Within PBEsol, Sr3PbSn2O9 (P-3m1) (at 16 GPa) is found to have a computed smallest direct gap of 1.654 eV.

Bi2AuK2Cs3 (R-3m, no. 166) was studied in HSE06, where its computed smallest direct gap equals 1.289 eV.

Within PBEsol, rock-salt rubidium fluoride (+1% uniaxial strain along [001]) is found to have a computed smallest direct gap of 5.689 eV. Experiment gives unstrained RbF (NaCl structure, Fm-3m) a band gap of 10.3 eV.

niobia (Pmma, no. 51) (+1% biaxial strain in the (001) plane) was studied in PBEsol, where its computed smallest direct gap equals 1.989 eV. As measured, unstrained Nb2O5 (orthorhombic, Pbam) has a band gap of 3.5 eV.

C7H8N4S (P21) (at 2 GPa) was studied in evGW@r2SCAN, where its computed smallest direct gap equals 5.440 eV.

C11H13ClN2O (P-1) (+1% uniaxial strain along [100]) was studied in r2SCAN+D4, where its computed smallest direct gap equals 3.345 eV.

GaBa2O3Br (P4/nmm, no. 129) (on the lattice of Ba2InO3Br) was studied in DD-RSH-CAM, where its computed smallest direct gap equals 3.957 eV.

BiSr2CsO5 (Immm, no. 71) was studied in evGW0@r2SCAN, where its computed smallest direct gap equals 3.522 eV.

GaTlLi2Se4 (I-42m, no. 121) (+3% shear strain between [001] and [110]) was studied in SCAN, where its computed smallest direct gap equals 0.958 eV.

Within r2SCAN, PbSr5Se6 (P-31m, no. 162) is found to have a computed smallest direct gap of 2.928 eV.

trigonal selenium (+1.5% uniaxial strain along [11-20]) was studied in r2SCAN+D3(BJ), where its computed smallest direct gap equals 1.292 eV. Experimentally, unstrained Se (P3221) has a smallest direct gap of 1.95 eV (at an unstated temperature).

Within TASK, PtHf3S8 (P-3m1, no. 164) is found to have a computed smallest direct gap of 2.034 eV.

YBO2Se (Cmc21) (+2.4% uniaxial strain along [010]) was studied in PBEsol, where its computed smallest direct gap equals 2.727 eV.

Within r2SCANh, SrO (Pm-3m) (at 20 GPa) is found to have a computed smallest direct gap of 4.016 eV. Experiment gives SrO (NaCl type, Fm-3m) at ambient pressure a smallest direct gap of 5.79 eV (single crystal, 2 K, direct gap at X point).

Al2GaN3 (Amm2, no. 38) (on the lattice of InAl2N3) was studied in r2SCAN, where its computed smallest direct gap equals 1.833 eV. Experiment gives Al2GaN3 (alloy, P63mc) a band gap of 4.87 eV (film, optical transmittance and reflectance).

Within LDA, Sn3HfS6Se2 (P3m1, no. 156) (+1.5% biaxial strain in the (10-10) plane) is found to have a computed smallest direct gap of 0.826 eV.

AlIn4P4Sb (Imm2, no. 44) (-1.5% biaxial strain in the (001) plane) was studied in HSE06, where its computed smallest direct gap equals 0.981 eV and its median energy of the optical transitions equals 4.652 eV.

YAB (YAl3B4O12) (R32) (at 8 GPa) was studied in HSE12s, where its computed smallest direct gap equals 7.945 eV. Experimentally, YAl3B4O12 (R32) at ambient pressure has an optical gap of 7.5 eV (ultraviolet transmission cutoff).

Within HSE06, Cs2Sn2O5 (C2/m) is found to have a computed smallest direct gap of 3.074 eV.

Within HSE06, Ag8SF6 (R-3, no. 148) is found to have a computed smallest direct gap of 1.322 eV.

Within LDA, CF5NS2 (P-1, no. 2) is found to have a computed smallest direct gap of 3.364 eV.

TiZrBaO5 (C2/c, no. 15) was studied in HSE06, where its computed smallest direct gap equals 5.202 eV and its median energy of the optical transitions equals 9.559 eV.

Within HSE06, CuHfNS (R-3m) is found to have a computed smallest direct gap of 2.868 eV.

AlTlF6 (R-3, no. 148) was studied in HSE06, where its computed smallest direct gap equals 5.623 eV, its hole mass (harmonic mean over directions) equals 3.292 m_e, its shear modulus (Hill average) equals 28.23 GPa, its Young's modulus (Hill average) equals 61.61 GPa, its elastic constant C11 equals 55.41 GPa and its elastic constant C12 equals -14.24 GPa.